DFT results

formula; symmetry; case; functional; remark; result; observed
BaAl₃Ge; I4mm, no. 107; -; r2SCAN+rVV10; -; "theoretical density 4.23 g/cm3; energy relative to competing phases 58 meV/atom; cohesive energy 3.84 eV/atom; N(E_F) 0.48 per eV per atom"; -
Ag₂CuTaSe₄; P4̄2m, no. 111; -; DFT-HSE06; -; theoretical band gap 2.38 eV; -
FeO; P4₂/mmc, no. 131; -; r2SCAN+U; -; ferromagnetic stabilization energy relative to the lowest competing magnetic order -75 meV per magnetic atom; -
LiYTe₂; P3̄m1, no. 164; -; DFT-r2SCAN; -; E_form -1.54 eV/atom; -
CaNi2Cd2Zn; P6/mmm; -; DFT-r2SCAN; -; theoretical band gap 0.00 eV; -
BaYAlSe4; P21; -; DFT-HSE06; -; theoretical band gap 2.49 eV; -
GdAu; Cmcm, no. 63; -; DFT-r2SCAN; -; bulk elastic modulus 85 GPa; -
CaGa2Ge2; I4/mmm; -; DFT-r2SCAN; -; theoretical band gap 0.00 eV; -
Yb₂LuO₂(BO₃); P2/m, no. 10; -; DFT-r2SCAN; -; E_form -3.18 eV/atom; -
MnSbSe2I; C2/m; -; r2SCAN+rVV10; -; E_form -0.59 eV/atom; -
La₃LuHf₄O₁₄; R3̄m, no. 166; -; r2SCANh; -; magnetic moment per atom 0.00 Bohr magnetons per atom; -
Sr₂Zn₂SnN₄; R3̄m, no. 166; -; r2SCAN+rVV10; -; E_form -0.49 eV/atom; -
Rb₂PtP₂; Cmcm, no. 63; -; DFT-PBE; -; average volume per atom 30.0 Å3/atom; -
NaMg₂PCl₂; P3̄m1, no. 164; -; DFT-r2SCAN; -; high-frequency dielectric constant ε_∞ (r2SCAN) 3.73; -
Li₂Ca₃; R3̄m, no. 166; -; r2SCAN+rVV10; -; average volume per atom 34.3 Å3/atom; -
Sr₂YbRuO₆; P2₁/c, no. 14; -; DFT-r2SCAN; -; "theoretical density 6.76 g/cm3; energy relative to competing phases -37 meV/atom; cohesive energy 5.54 eV/atom"; -
BaLaAgCuO₄; P4mm, no. 99; -; DFT-r2SCAN; -; "theoretical density 6.47 g/cm3; energy relative to competing phases 65 meV/atom; cohesive energy 5.09 eV/atom"; -
B₂O₂NH; P2₁, no. 4; -; DFT-HSE06; -; magnetic moment per atom 0.00 Bohr magnetons per atom; -
Co₃TeO₆; C2/c, no. 15; -; r2SCAN+U; -; theoretical band gap 1.90 eV; -
V₂ReOs₂Al; P3̄m1, no. 164; -; DFT-r2SCAN; -; magnetic moment per atom 0.00 Bohr magnetons per atom; -
PbBiO₂Br; P4/mmm, no. 123; -; DD-RSH-CAM with spin-orbit coupling; -; theoretical DD-RSH-CAM E_g(min. direct) − E_g(fundamental) 0.19 eV; -
AlCrO₄; Cmcm, no. 63; -; r2SCAN+U; -; magnetic moment per atom 0.00 Bohr magnetons per atom; -
Sc₂Se₃; C2/m, no. 12; -; diffusion Monte Carlo on cohesion (with LDA's fixed nodes, against r2SCAN+rVV10); -; cohesive energy correction ΔE_coh from diffusion quantum Monte Carlo -0.20 eV/atom; -
type-a KCuF₃; -; bands: r2scan; DFT-r2SCAN; -; "W (frontier d band) 2.82 eV; magnitude of the largest tight-binding hopping matrix element of the frontier d bands 0.375 eV; number of dimensions spanned by the strong hopping paths 3; on-site energy spread within the frontier d manifold 1.50 eV"; -
Sc₂Ti₃CuSn₃; P6₃/mcm, no. 193; -; DFT-PBE; -; magnetic moment per atom 0.00 Bohr magnetons per atom; -
Zr₃MnN; Cmcm, no. 63; NSP calculation; r2SCAN+rVV10; -; E_form -0.77 eV/atom; -
AlU3O6(OH)6; R-3; -; r2SCAN+U; -; average volume per atom 11.3 Å3/atom; -
SrSm2BeO5; P2221; -; DFT-HSE06; 4f moments left out; magnetic moment per atom 0.00 Bohr magnetons per atom; -
BiCdO2Br; Cmcm; -; r2SCAN+D4; -; magnetic moment per atom 0.00 Bohr magnetons per atom; -
CdS; Pm3̄n, no. 223; -; DFT-PBE; -; average volume per atom 32.2 Å3/atom; CdS (F-43m): volume = 24.81 Å³/atom (diffraction)
monoclinic Y₂O₃; -; -; the RPA on formation and cohesion (on PBEsol's orbitals); -; "random-phase-approximation (RPA) formation energy -3.84 eV/atom; RPA cohesive energy 6.90 eV/atom"; "Y2O3 (C): formation enthalpy = -1905.3 kJ/mol (298 K); Y2O3 (cubic, Ia-3): cohesive energy = 7.27 eV per atom (atomization enthalpy at 298 K, thermochemical cycle)"
MnMo2O7; R-3; -; PET-OMat, quasi-harmonic to first order (on a structure that the potential relaxed and DFT didn't); -; "average linear thermal expansion coefficient at room temperature (machine-learning potential) 10.4 10⁻⁶/K; average Grüneisen parameter at room temperature from a machine-learning potential 0.25; a-axis CTE at room temperature (MLIP) 24.8 10⁻⁶/K; linear thermal expansion coefficient along the b axis at room temperature from a machine-learned potential 24.8 10⁻⁶/K; MLIP-predicted c-axis CTE at room temperature -18.6 10⁻⁶/K"; -